1. GdVOSe$_2$ (C2/m): DFT (r2SCAN) atomic volume 18 A^3/atom
2. Na3Bi (Fm-3m): r2SCAN+rVV10 atomic volume 27 A^3/atom
3. TlRu$_2$(P$_2$O$_7$)$_2$ (P$\bar{1}$): DFT (r2SCAN) atomic volume 13 A^3/atom
4. Sr$_2$RhAl$_3$ (P6$_3$/mmc): DFT (r2SCAN) atomic volume 22 A^3/atom
5. Sr$_2$IrZn$_3$Ge$_4$ (P$\bar{4}$m2): DFT (r2SCAN) atomic volume 20 A^3/atom
6. VMn$_5$Ga$_2$ (I4/mmm): DFT (r2SCAN) atomic volume 14 A^3/atom
7. Y$_2$NiRuAl (Imm2): DFT (r2SCAN) atomic volume 19 A^3/atom
8. Mn2VO4(OH) (Pnma): r2SCAN+U atomic volume 12 A^3/atom; vs experimental value: volume = 11.62 Å³/atom (293 K, diffraction)
9. RbMoO$_2$(AsO$_4$) (Fddd): DFT (r2SCAN) atomic volume 16 A^3/atom
10. Mg$_4$NiPt$_2$ (R$\bar{3}$m): DFT (r2SCAN) atomic volume 17 A^3/atom
11. CaEu2Cu2O6 (C2/c): r2SCAN+U atomic volume 12 A^3/atom; vs experimental value: volume = 12.38 Å³/atom (diffraction)
12. ZrNbAs (Pmmn): DFT (r2SCAN) atomic volume 18 A^3/atom
13. BaNi$_5$P$_3$ (Cmcm): DFT (r2SCAN) atomic volume 14 A^3/atom
14. Co2Al9 (P21/c): DFT (r2SCAN) atomic volume 15 A^3/atom
15. FrGaCr2O8 (P-3): r2SCAN+U atomic volume 17 A^3/atom
16. Ni$_4$CuSn (C2/m): DFT (r2SCAN) atomic volume 12 A^3/atom